{"formula": "ordered Sb₂S₁.₅Te₁.₅", "sg": "Cm", "case": "sheet, 1 layer", "xc": "PBE+D3(BJ)", "remark": "doubtful", "ionization energy [eV]": 4.91}
{"formula": "ordered Ga₀.₇₅Al₀.₂₅N", "sg": "C2/m", "case": "(010) slab, 7.5 Å film", "xc": "r2SCAN+D4", "ionization energy [eV]": 4.78}
{"formula": "Hf2ZrS3Se3", "case": "neutral Zr-on-Hf antisite (next to 5 S and 1 Se) in a sheet, 27-atom cell", "xc": "HSE06 hybrid DFT", "ionization energy [eV]": 6.26}
{"formula": "cubic BP", "case": "(110) slab, 11.2 Å film", "xc": "GGA-PBEsol", "ionization energy [eV]": 5.53}
{"formula": "Cu₂InAlSe₄", "sg": "P3̄m1", "case": "(112̄0) slab, 7.9 Å film", "xc": "DFT-LDA", "ionization energy [eV]": 5.77}
{"formula": "InBr", "case": "sheet", "xc": "GGA-PBEsol", "ionization energy [eV]": 4.98}
{"formula": "CrO₂", "case": "(001) film, about 7 Å thick", "xc": "GGA-PBE", "ionization energy [eV]": 6.54}
{"formula": "SiO₂", "sg": "Cc", "case": "(010) slab, 8.7 Å film", "xc": "HSE06@PBE", "ionization energy [eV]": 7.92, "experiment": "SiO2 (amorphous): ionisation energy = 9.4 eV"}
{"formula": "ZrTiO4", "sg": "Pmma", "case": "(100) surface, 7.8 Å film", "xc": "r2SCAN+rVV10", "ionization energy [eV]": 6.95}
{"formula": "Hf2SnS6", "case": "neutral Hf vacancy in a sheet, 27-atom cell", "xc": "HSE06 hybrid DFT", "remark": "doubtful", "ionization energy [eV]": 7.05}
{"formula": "ordered Ge₀.₇₅Si₀.₂₅", "sg": "Imm2", "case": "(010) slab, 6.5 Å film, hydrogen-capped", "xc": "GGA-PBE", "ionization energy [eV]": 4.48}
{"formula": "ordered SnS₁.₈Se₀.₂", "sg": "Cm", "case": "sheet, 2 layers", "xc": "DFT-LDA", "remark": "doubtful", "ionization energy [eV]": 6.48}
{"formula": "Zn2SSe", "sg": "Cm", "case": "(010) surface, 7.8 Å film", "xc": "GGA-PBE", "ionization energy [eV]": 5.79}
{"formula": "wurtzite Si₀.₅Ge₀.₅", "sg": "P6₃mc", "case": "(112̄0) slab, 3.9 Å film, hydrogen-capped", "xc": "HSE06@PBE", "ionization energy [eV]": 5.95}
{"formula": "CuPt-ordered GaP₀.₅As₀.₅", "sg": "R3m", "case": "(112̄0) slab, 7.8 Å film", "xc": "DFT-LDA", "ionization energy [eV]": 5.31}
{"formula": "hexagonal CdSe", "case": "(101̄0) slab, 11.2 Å film", "xc": "HSE06@PBE", "ionization energy [eV]": 6.22, "experiment": "CdSe (P63mc): ionisation energy = 6.65 eV"}
{"formula": "TiSiO4", "sg": "Cmmm", "case": "(100) surface, 12.5 Å film", "xc": "GGA-PBEsol", "ionization energy [eV]": 7.60}
{"formula": "In2AlSb3", "sg": "I-4m2", "case": "(100) surface, 4.5 Å film", "xc": "GGA-PBEsol", "ionization energy [eV]": 4.88}
{"formula": "BiSbTe₃", "case": "sheet", "xc": "SCAN", "ionization energy [eV]": 5.35}
{"formula": "TiO₂", "case": "(101) film, about 10 Å thick, with S for the outermost O", "xc": "DFT-LDA", "ionization energy [eV]": 7.29}
{"formula": "zinc-blende CdS", "sg": "F4̄3m", "case": "(110) slab, 10.3 Å film", "xc": "GGA-PBEsol", "ionization energy [eV]": 5.95, "experiment": "CdS (phase not stated): ionisation energy = 6.7 eV (single crystal, (110) face, 1x1 surface)"}
{"formula": "α-GeS", "case": "sheet, 2 layers", "xc": "PBE0@PBE", "ionization energy [eV]": 5.78, "experiment": "GeS (orthorhombic (GeS-type, Pnma)): ionisation energy = 5.7 eV (photoemission)"}
{"formula": "Hf3S5Te", "sg": "R3", "case": "sheet, 1 layer", "xc": "HSE06@PBE", "remark": "doubtful", "ionization energy [eV]": 6.22}
{"formula": "rhombohedral Bi", "sg": "R-3m", "case": "(0001) surface, 3.8 Å film", "xc": "GGA-PBE", "ionization energy [eV]": 4.69}